YPO4 (space group P21/c) by r2SCAN meta-GGA -> theoretical band gap 6.4 eV [expt.: YPO4 (I41/amd): band gap = 8.1 eV]
Bi2SnSe4 (space group R-3m) by HSE06 hybrid DFT -> theoretical band gap 0.7 eV
ScAl3N4 (space group Amm2) by r2SCANh -> theoretical band gap 4.1 eV
Ca4LaO(BO3)3 (space group Cm) by HSE06 hybrid DFT -> theoretical band gap 6.1 eV
Ba4HfO6 (space group R-3c) by r2SCANh -> theoretical band gap 4.3 eV
Al2S3 (space group R-3c) by HSE06 hybrid DFT -> theoretical band gap 3.4 eV [expt.: Al2S3 (wurtzite): band gap = 4.1 eV (298 K)]
PtGeTe (space group P213) by HSE06 hybrid DFT -> theoretical band gap 0.5 eV
BaZnF4 (space group Cmc21) by HSE06 hybrid DFT -> theoretical band gap 7.1 eV
Bi2Ge2Se5 (space group P-3m1) by vdW-DF-cx -> theoretical band gap 0.2 eV
Zn3Al2Se6 (space group R3) by HSE06 hybrid DFT -> theoretical band gap 2.8 eV
FeRu16Si15 (space group Fm-3m) by r2SCAN meta-GGA -> theoretical band gap 0.0 eV
Yb3B5O12 (space group Pmna) by HSE06 hybrid DFT -> theoretical band gap 4.4 eV
Sr3Sn2O7 (space group Cmcm) by HSE06 hybrid DFT -> theoretical band gap 4.1 eV
ZnO by B3LYP -> theoretical band gap 2.8 eV [expt.: band gap = 3.37 eV (powder, 10 K, photoluminescence)]
PrAlTeO6 (space group P-31c) by HSE06 hybrid DFT (remark: 4f levels left out) -> theoretical band gap 5.6 eV
Sr2Pt4In3 (space group Cmce) by r2SCAN meta-GGA -> theoretical band gap 0.0 eV
PrPO4 (space group P21/c) by HSE06 hybrid DFT (remark: 4f levels left out) -> theoretical band gap 7.5 eV
CdSbO3 (space group R3) by HSE06 hybrid DFT -> theoretical band gap 2.2 eV
PbMg7(CO3)8 (space group R-3), no spin by r2SCAN+U -> theoretical band gap 5.2 eV
Ca3Al2Ge3O12 garnet by HSE06 hybrid DFT -> theoretical band gap 5.7 eV [expt.: optical gap = 6.0 eV (garnet, approximate, absorption edge near 210 nm, diffuse reflectance)]
MgHg2CdSe4 (space group I-42m) by G0W0 with spin-orbit coupling -> theoretical band gap 1.2 eV
Ag16Ga7SbB8S32 (space group P1), spin polarization neglected by r2SCANh -> theoretical band gap 2.3 eV
BaGeO3 (space group P212121) by r2SCAN meta-GGA -> theoretical band gap 4.4 eV
Sc3MoN4 (space group C2/m) by r2SCAN meta-GGA -> theoretical band gap 0.0 eV